crystal  space group  measured  method  formation energy from the elements [eV atom⁻¹]
monoclinic strontium magnesium fluoride (SrMgF4)  No. 4  -  vdW-DF2  -4.08
cubic cobalt diselenide  -  formation enthalpy = -105.5 kJ/mol, or -0.3645 eV/atom (298.15 K, selected mean of calorimetric and electrochemical cell values)  PBE+D3  -0.36
orthorhombic BiMg2VO6  No. 62  -  DFT-PBEsol  -2.33
monoclinic gold monoselenide (AuSe)  No. 12  formation enthalpy = -8.36 kJ/mol (with 3–5% of the gold replaced by silver, at 298 K, by solid-state galvanic cells)  MS2  0.00